Computed values

crystal	space group	case	measured	method	remark	result
Zn3Cd5S8	Pm	-	-	r2SCAN	-	volume per atom 23.1 Å³ per atom
Ca<sub>3</sub>Ag<sub>2</sub>Zn	Cmmm, orthorhombic	(100) facet, thickness t = 7.7 Å	-	HSE06	-	calculated band-gap energy 0.00 eV
Ga8TeSe3S4	Pm	P substituting for S (site 1 of 4), 1 in 8	-	r2SCAN+D3(BJ)	-	cell length a 6.450 angstrom; unit cell dimension b 3.734 angstrom; cell parameter along the c axis 15.60 angstrom; ⟨d⟩ from the doped site to its 3 NNs 2.322 angstrom; relative variation of the volume per atom -1.064 %
TaMo4S10	Cm	-	-	rev-vdW-DF2	doubtful: it includes the strain energy of another functional's geometry	ΔE<sub>f</sub> -1.14 eV/atom
Sr<sub>2</sub>Ag<sub>4</sub>BiSb<sub>3</sub>	C222, orthorhombic	As on the Sb site (As<sub>Sb</sub>) (4-fold site), substitution level 1/9	-	HSEsol	doubtful	electronic DOS in a window of about ±0.4 eV centered on the Fermi energy 0.207 states/eV per atom
PdIn2	Fddd	(010) surface, 7.4 Å film	-	r2SCAN	-	average nearest-neighbor distance ⟨d<sub>NN</sub>⟩ 2.717 angstrom; height difference between the highest and lowest nuclei in the film 6.733 angstrom; shortest interatomic distance d<sub>min</sub> 2.644 angstrom
PtFe	Pmma, orthorhombic	-	PtFe (P4/mmm): volume 13.70 Å³/atom (diffraction)	PET-OMat-S (machine-learned potential)	-	volume per atom 12.9 Å³ per atom
Ba<sub>2</sub>Pd<sub>4</sub>ZnAs<sub>3</sub>	P-4m2, tetragonal	neutral As antisite on the Pd site (As<sub>Pd</sub>) (site 1 of 3), 30 atoms per supercell	-	rSCAN	-	electronic DOS in a window of about ±0.4 eV centered on the Fermi energy 0.437 states/eV per atom
ZrSi<sub>2</sub>O<sub>6</sub>	C2/c, monoclinic	-	-	PBEsol	-	volume per atom 12.9 Å³ per atom
Ca<sub>3</sub>PdCu	P2<sub>1</sub>/m, monoclinic	-	-	PBEsol	-	lowest ω<sub>opt</sub>(Γ) (< 0 if imaginary) 60.04 cm-1
Mg<sub>3</sub>Y<sub>3</sub>Cu<sub>2</sub>Ga	P-62m, hexagonal	(10-10) facet, thickness t = 19.3 Å	-	r2SCAN	-	γ<sub>surf</sub> 1.28 J m-2
LuPd<sub>2</sub>Si	Pnma, orthorhombic	(100) facet, thickness t = 7.1 Å	-	SevenNet-l3i5 (machine-learned potential)	-	γ<sub>surf</sub> 1.40 J m-2